First-principles data

CrSeBr (space group Pmmn, no. 59) was studied in r2SCAN+rVV10, where its enthalpy of formation equals -0.9 eV atom⁻¹.
Lu2WO6 (space group P2/c, no. 13) was studied in AMSET without the carriers' screening of phonons (r2SCAN's bands fitted to HSE06's, with spin-orbit coupling), where its electron mobility at 900 K (AMSET) equals 0.0 cm²/(V s), its peak n-type thermoelectric power factor S²σ at 900 K from AMSET equals 0.7 μW/(cm K²), its Seebeck coefficient calculated with AMSET at 900 K and an electron concentration of 10¹⁹ cm⁻³ equals -589 μV/K, its maximum n-type thermoelectric figure of merit at 900 K for an assumed κL equals 0.06, its electron drift mobility along the second-best axis at T = 900 K from AMSET equals 0.0 cm²/(V s) and its electron POP scattering rate at 900 K (undoped crystal) equals 1015.3 per ps.
In experiments on Cu2ZnSiSe4 (Pmn21), the density is 5.25 g/cm³ (orthorhombic wurtz-stannite, calculated from X-ray cell). orthorhombic Cu2ZnSiSe4 was studied in r2SCAN+rVV10, where its mass density equals 5.34 g/cc, its energy relative to competing phases equals 2 meV atom⁻¹ and its cohesive energy equals 3.67 eV atom⁻¹.
When Sb2Te3 (R-3m) is measured, the volume is 31.97 Å³/atom (302 K, diffraction). Sb2Te3 (space group R-3m, no. 166) was studied in r2SCAN+rVV10, where its average volume per atom equals 31 A^3/atom.
Cd4ZnS5 (space group Cmc21) was studied in r2SCAN+rVV10, where its enthalpy of formation equals -0.8 eV atom⁻¹.
Within DFT-r2SCAN, Hf2TiCo2Si3 (space group Cmcm, no. 63) is found to have a compression modulus of 173 GPa.
Within DFT-r2SCAN, Mg2CdZn2Te5 (space group I-4m2) is found to have an ε∞ (r2SCAN) of 6.47.
PbAl2S4 (space group I422) was studied in DFT-r2SCAN, where its enthalpy of formation equals -1.1 eV atom⁻¹.